Simulation summary

1. cubic calcium nitride: DFT-r2SCAN bulk modulus 73 GPa
2. β-tellurium dioxide [#61]: HSE06+D3 computed band gap 3.87 eV [expt.: optical gap 3.7 eV (optical absorption)]
3. rock-salt YN [Fm-3m]: DFT-HSE06 computed minimum direct band gap 1.56 eV [expt.: smallest direct gap 1.45 eV (powder, optical absorption edge)]
4. SnMgLi$_{2}$Te$_{4}$ [#82], (103) face: r²SCAN+rVV10 surface formation energy 0.49 J m⁻²
5. V$_{3}$Nb$_{6}$O$_{11}$ [#164]: r²SCAN+DMFT at 600 K with no U on the anions, paramagnetic, from the conductivity under 0.5 eV DMFT plasma frequency from the optical conductivity below 0.5 eV 1.33 eV
6. MgCd3Si4P8 [P-4]: HSEsol magnetic moment 0.00 μ_B/atom
7. CaNiCo2O6 [Cmcm]: DFT-r2SCAN elastic shear modulus 68 GPa, modulus of elasticity in tension 174 GPa
8. BeB$_{2}$C$_{4}$ [#8]: G₀W₀@r²SCAN electron Fermi-surface complexity factor from one-shot GW 1.6, electron effective mass m* from single-shot GW along the axis of smallest mass 0.17 m0, electron effective mass m* from one-shot GW along the axis of largest mass 1.29 m0, assured electron Fermi-surface complexity factor N$_{v}$*K* at the G₀W₀ level 1.6, assured electron density-of-states effective mass (G0W0) 0.41 m0